{"formula": "ScCrS3 (scandium chromium sulfide)", "sg": "R-3, #148", "xc": "v2-sregTM", "largest local spin magnetic moment μ_spin [Bohr magnetons]": 2.859}
{"formula": "Ta-Mn-Al compound TaMn4Al3", "sg": "P4/mmm, #123", "case": "(1 1 0)-oriented surface, t_film = 6.3 Å", "xc": "PBEsol", "largest local spin magnetic moment μ_spin [Bohr magnetons]": 2.843}
{"formula": "VSnS2Se2", "sg": "Cm, #8", "xc": "HSE06+D3(BJ)", "largest local spin magnetic moment μ_spin [Bohr magnetons]": 1.311}
{"formula": "K4Na2AsBi", "sg": "P-6m2, #187", "case": "point defect Se_As, 1 in every 4 substituted", "xc": "HSEsol", "largest local spin magnetic moment μ_spin [Bohr magnetons]": 0.011}
{"formula": "In4GaN5 (indium gallium nitride)", "sg": "R3m, #160", "case": "point defect V_N[0] (site 1 of 5), supercell of 30 atoms", "xc": "HSE06", "remark": "doubtful", "largest local spin magnetic moment μ_spin [Bohr magnetons]": 0.052}
{"formula": "TiMnGaC (titanium manganese gallium carbide)", "sg": "P6_3mc, #186", "case": "(10-10)-oriented surface, t_film = 10.2 Å", "xc": "PBEsol", "remark": "doubtful", "largest local spin magnetic moment μ_spin [Bohr magnetons]": 2.304}
{"formula": "NaCuF3 (sodium copper fluoride)", "sg": "Pnma, #62", "case": "(0 0 1)-oriented surface, t_film = 8.1 Å", "xc": "HSE12s", "largest local spin magnetic moment μ_spin [Bohr magnetons]": 0.876}
{"formula": "MgPb2S2Se", "sg": "I4/mmm, #139", "case": "point defect Sb_Se, 1 in every 5 substituted", "xc": "HSE06", "largest local spin magnetic moment μ_spin [Bohr magnetons]": 0.290}
{"formula": "La2ZnCrO6 (lanthanum zinc chromium oxide)", "sg": "R-3, #148", "xc": "r2SCAN", "largest local spin magnetic moment μ_spin [Bohr magnetons]": 1.829}
{"formula": "ScZnCrO4", "sg": "Imma", "xc": "r2SCAN+rVV10", "largest local spin magnetic moment μ_spin [Bohr magnetons]": 2.534}
{"formula": "Mg-Mn-Pd compound MgMnPd6", "sg": "I4mm, #107", "case": "point defect V_Mg[0], supercell of 32 atoms", "xc": "HSE06", "largest local spin magnetic moment μ_spin [Bohr magnetons]": 4.480}
{"formula": "RaSr2NiO5", "sg": "Immm", "xc": "HSE06", "largest local spin magnetic moment μ_spin [Bohr magnetons]": 0.013}
{"formula": "Ti3WO8 (titanium tungsten oxide)", "sg": "P2, #3", "xc": "HSE06", "largest local spin magnetic moment μ_spin [Bohr magnetons]": 1.222}
{"formula": "ErSeO3Cl", "sg": "Pnma, #62", "xc": "HSEsol", "largest local spin magnetic moment μ_spin [Bohr magnetons]": 2.962}
{"formula": "S4O15I2", "sg": "P1, #1", "case": "point defect Se_I (site 1 of 2), with 25% selenium", "xc": "LDA", "remark": "doubtful: differences from other cells or methods may come from unequal k-meshes, smearings or other settings", "largest local spin magnetic moment μ_spin [Bohr magnetons]": 0.630}
{"formula": "Cu2MnSiS4", "sg": "Pmn2_1, #31", "xc": "r2SCAN", "largest local spin magnetic moment μ_spin [Bohr magnetons]": 4.320, "experimental value": "ordered moment = 4.1 μB (for Mn, give or take 0.1, at 2 K, by neutron diffraction, on a powder)"}
{"formula": "InGa3Al3P7 (indium gallium aluminum phosphide)", "sg": "R3m, #160", "case": "point defect V_Ga[0] (site 2 of 3), supercell of 42 atoms", "xc": "TASK", "largest local spin magnetic moment μ_spin [Bohr magnetons]": 0.330}
{"formula": "infinite-layer CaFeO2", "sg": "P4/mmm, #123", "xc": "HSEsol", "largest local spin magnetic moment μ_spin [Bohr magnetons]": 3.696}
{"formula": "PtSnV2Se8", "sg": "C2/m", "case": "sheet, 1 layer", "xc": "HSE06+D3(BJ)", "largest local spin magnetic moment μ_spin [Bohr magnetons]": 1.437}
{"formula": "Mg2Sc2MnS6 (magnesium scandium manganese sulfide)", "sg": "C2/m, #12", "case": "(1 1 0)-oriented surface, t_film = 15.7 Å", "xc": "optPBE-vdW", "largest local spin magnetic moment μ_spin [Bohr magnetons]": 4.273}
{"formula": "K2MnHgCl6 (potassium manganese mercury chloride)", "sg": "P-1, #2", "case": "(1 1 0)-oriented surface, t_film = 10.8 Å", "xc": "r2SCAN+rVV10", "remark": "not the ground state", "largest local spin magnetic moment μ_spin [Bohr magnetons]": 4.503}
{"formula": "UBiTe (uranium bismuth telluride)", "sg": "P4/nmm, #129", "xc": "HSE06", "largest local spin magnetic moment μ_spin [Bohr magnetons]": 2.790}
{"formula": "palmierite-type Ba3Nb2O8", "sg": "R-3m, #166", "case": "point defect Br_O (2-fold site), 1 in every 16 substituted", "xc": "r2SCAN", "remark": "doubtful", "largest local spin magnetic moment μ_spin [Bohr magnetons]": 0.410}
{"formula": "Pb2MoO5", "sg": "C2/m", "case": "F substituting for O (site 3 of 4), 1 in 20", "xc": "PBEsol", "remark": "doubtful: two programs disagree under PBEsol", "largest local spin magnetic moment μ_spin [Bohr magnetons]": 0.329}
{"formula": "CuSiO3", "sg": "Pmma, #51", "xc": "optB86b-vdW+U", "remark": "not the ground state", "largest local spin magnetic moment μ_spin [Bohr magnetons]": 0.765}
{"formula": "Ti2Mo2CN3", "sg": "P3m1, #156", "case": "point defect Sn_Ti (next to 3 C and 3 N), 1 in every 8 substituted", "xc": "HISS", "largest local spin magnetic moment μ_spin [Bohr magnetons]": 1.134}
{"formula": "AgCuF6", "sg": "R-3", "case": "(10-10) surface, 4.5 Å film", "xc": "vdW-DF-C09", "largest local spin magnetic moment μ_spin [Bohr magnetons]": 0.000}
{"formula": "3R-LaCuO2", "case": "point defect Cr_Cu, 1 in every 8 substituted", "xc": "PBEsol+U", "remark": "doubtful: differences from other cells or methods may come from unequal k-meshes, smearings or other settings", "largest local spin magnetic moment μ_spin [Bohr magnetons]": 4.066}
{"formula": "MgCo2V2O8 (magnesium cobalt vanadium oxide)", "sg": "C2/m, #12", "xc": "HLE16", "largest local spin magnetic moment μ_spin [Bohr magnetons]": 2.583}
{"formula": "Tl2MnSnTe4 (thallium manganese tin telluride)", "sg": "I-42m, #121", "case": "(1 0 0)-oriented surface, t_film = 12.6 Å", "xc": "r2SCAN", "remark": "not the ground state", "largest local spin magnetic moment μ_spin [Bohr magnetons]": 4.535}
{"formula": "VOF", "sg": "Pnma, #62", "xc": "PBEsol", "largest local spin magnetic moment μ_spin [Bohr magnetons]": 1.658}
{"formula": "CsRbNp2Cu2S6", "sg": "Amm2, #38", "xc": "HSE06", "largest local spin magnetic moment μ_spin [Bohr magnetons]": 2.913}